{"compound": "K3AsS4", "space_group": "I-42m", "method": "r²SCANh", "theoretical minimum vertical band gap [eV]": 3.359}
{"compound": "C₇H₄Cl₂O", "space_group": "P2₁", "method": "HISS", "theoretical minimum vertical band gap [eV]": 4.229}
{"compound": "Ba₂WO₅", "space_group": "Pnma", "lab value": "band gap 3.9 eV (powder, UV-vis diffuse reflectance)", "method": "HSE06", "theoretical minimum vertical band gap [eV]": 4.366}
{"compound": "tetragonal SrZrO₃", "space_group": "I4/mcm", "system": "3 GPa", "method": "HSE06", "theoretical minimum vertical band gap [eV]": 5.382}
{"compound": "CCl3F3Si", "space_group": "C2/m", "system": "+0.8% uniaxial strain along [100]", "method": "HSE06+D3", "theoretical minimum vertical band gap [eV]": 7.934}
{"compound": "Ca₄Zr₄O₁₁", "space_group": "Amm2", "system": "at the lattice parameters of Sr₄Zr₄O₁₁", "method": "PBEsol", "remark": "doubtful: the gap is so narrow that the bands may be crossed or inverted", "theoretical minimum vertical band gap [eV]": 0.350}
{"compound": "C₅FeO₅", "space_group": "C2/c", "system": "2 GPa", "method": "HSE06+D3", "theoretical minimum vertical band gap [eV]": 4.823}
{"compound": "HfSeI₂", "space_group": "R3m", "method": "RS-DDH", "theoretical minimum vertical band gap [eV]": 2.693}
{"compound": "tetragonal BiOBr", "space_group": "P4/nmm", "lab value": "smallest direct gap 3.0 eV (293 K, optical absorption)", "method": "evGW0@r²SCAN", "theoretical minimum vertical band gap [eV]": 4.133, "median ħω of optical transitions [eV]": 7.387}
{"compound": "C₁₀H₈Br₂Cl₂N₂Pd", "space_group": "P1̄", "system": "2 GPa", "method": "LDA", "theoretical minimum vertical band gap [eV]": 2.252}
{"compound": "LiIrGe₂O₆", "space_group": "R3", "method": "MS2", "theoretical minimum vertical band gap [eV]": 0.646}
{"compound": "K2CuAuI6", "space_group": "I4/mmm", "method": "rSCAN", "theoretical minimum vertical band gap [eV]": 0.682}
{"compound": "Ga₄TeSeS₂", "system": "sheet, uniaxially strained by -0.75% along a shortest lattice vector", "method": "HSE06+D3(BJ)", "theoretical minimum vertical band gap [eV]": 2.387}
{"compound": "MgGaF₅", "space_group": "C2/c", "system": "ε_biax = -3.6% in the (100) plane, all other strains zero", "method": "GW (G₀W₀@HSE06)", "theoretical minimum vertical band gap [eV]": 10.95}
{"compound": "cubic CaSiO₃ perovskite", "space_group": "Pm3̄m", "system": "ε_biax = -2.25% in the (001) plane, all other strains zero", "method": "TPSS", "theoretical minimum vertical band gap [eV]": 6.261}
{"compound": "ZrPtS₄", "space_group": "P2/m", "method": "TPSSh", "theoretical minimum vertical band gap [eV]": 1.643}
{"compound": "K₃BBi₂", "space_group": "C2/c", "method": "PBEsol", "theoretical minimum vertical band gap [eV]": 1.190}
{"compound": "C₁₄H₁₄N₄O₆", "space_group": "P1̄", "system": "uniaxial [010] strain of +2.4%", "method": "RS-DDH", "theoretical minimum vertical band gap [eV]": 5.200}
{"compound": "PbGe₂Cl₆", "space_group": "C2/m", "system": "-3% [100] uniaxial strain, lateral dimensions fixed", "method": "LDA", "theoretical minimum vertical band gap [eV]": 2.525}
{"compound": "SrAgTeBr", "space_group": "P4/nmm", "system": "at the lattice parameters of SrAgTeCl", "method": "r²SCAN0", "theoretical minimum vertical band gap [eV]": 3.306}
{"compound": "B₃N₂P", "space_group": "Fmm2", "system": "1 GPa", "method": "HSE06+D3(BJ)", "theoretical minimum vertical band gap [eV]": 1.397, "median ħω of optical transitions [eV]": 6.125}
{"compound": "AgAuGa₂Te₈", "space_group": "P1̄", "method": "HISS", "remark": "doubtful: it relaxed to a cell whose proportions differ from the given one's by over 8%", "theoretical minimum vertical band gap [eV]": 0.543}
{"compound": "Sc2AlInSe6", "space_group": "Cm", "method": "LDA", "theoretical minimum vertical band gap [eV]": 1.027}
{"compound": "Ba₂SiO₄", "space_group": "P2₁/m", "system": "ε_biax = -1.2% in the (100) plane", "method": "r2SCAN", "theoretical minimum vertical band gap [eV]": 5.327}
{"compound": "GeSi3O8", "space_group": "Cmmm", "system": "on the lattice of SnSi3O8", "method": "PBEsol", "theoretical minimum vertical band gap [eV]": 2.692}
{"compound": "MgCdS2", "space_group": "P3m1", "system": "on the lattice of MgZnS2", "method": "HSE06", "theoretical minimum vertical band gap [eV]": 3.383, "hole effective mass (harmonic mean over directions) [m₀]": 0.571}
{"compound": "Ba₂TeSe₂", "space_group": "I4/mmm", "method": "HSE06", "theoretical minimum vertical band gap [eV]": 2.375, "median ħω of optical transitions [eV]": 4.984}
{"compound": "ScAuP2Se6", "space_group": "P-31c", "method": "rev-vdW-DF2", "theoretical minimum vertical band gap [eV]": 0.858}
{"compound": "Ga₂AsSb", "space_group": "P3m1", "system": "at the lattice parameters of Ga₂PSb", "lab value": "unstrained GaAs0.5Sb0.5 (alloy, F-43m): band gap 0.81 eV", "method": "HSE06", "theoretical minimum vertical band gap [eV]": 0.166}
{"compound": "C₁₄H₂₄Ge₂", "space_group": "C2/m", "method": "HSE06+D3", "theoretical minimum vertical band gap [eV]": 5.814, "hole effective mass (harmonic mean over directions) [m₀]": 2.810}
{"compound": "phenacite-type Zn₂GeO₄", "lab value": "band gap 4.4 eV (powder, diffuse reflectance)", "method": "HSE06", "theoretical minimum vertical band gap [eV]": 4.045}
{"compound": "RbTe", "space_group": "Pbam", "system": "+1.6% uniaxial strain along [100]", "method": "LDA", "theoretical minimum vertical band gap [eV]": 0.867}